| crystal | space group | system | method | remark | result | experiment |
|---|---|---|---|---|---|---|
| triclinic Bi4O7 | P-1 | -2% biaxial strain in the (001) plane | r2SCAN meta-GGA | - | lattice constant a 6.632 Å; cell parameter along the b axis 6.870 Å; cell length c 7.896 Å; density ρ 9.394 g/cm^3; mean distance to the closest neighbouring atom 2.129 Å; shortest bond length from O to its first coordination sphere 2.048 Å | Bi4O7 (P-1): a = 6.725, b = 6.995, c = 7.796 Å (295 K, synchrotron and neutron powder diffraction, on the paper's own axes) |
| In4AlPSb4 | R3m | - | GGA-PBEsol | - | lattice constant a 4.467 Å; cell length c 54.81 Å; density ρ 5.283 g/cm^3; mean distance to the closest neighbouring atom 2.691 Å | - |
| monoclinic Al2Cu2S3Se | C2 | +2% uniaxial strain along [010], other dimensions held | HSE06 hybrid DFT | without LO-TO splitting | highest optical phonon frequency at Γ 427 cm^-1 | - |
| cubic OSn | P2_13 | - | rMS-RPBEl | - | V/N 18.7 Å3/atom | OSn (P4/nmm): volume = 18.13 Å³/atom (296 K, diffraction) |
| orthorhombic Ba4CuPt2Sb4Zn | Imm2 | - | r2SCAN+SOC | doubtful: it includes the strain energy of another functional's geometry | Ba2PtCuSb2–Ba2PtZnSb2 mixing energy (P-6m2 endmembers as reference) -28.19 meV/atom | - |
| trigonal FeGa2S4 | - | - | rVV10 | - | min. optical phonon freq. at Γ (imag. as negative) 49.32 cm^-1 | - |
| MgZnS2 | R3m | - | r2SCAN meta-GGA | - | V/N 21.0 Å3/atom | - |
| rhombohedral HgMgTe2 | R3m | on the lattice of MgCdTe2 | GGA-PBEsol | - | computed smallest direct gap 0.265 eV | - |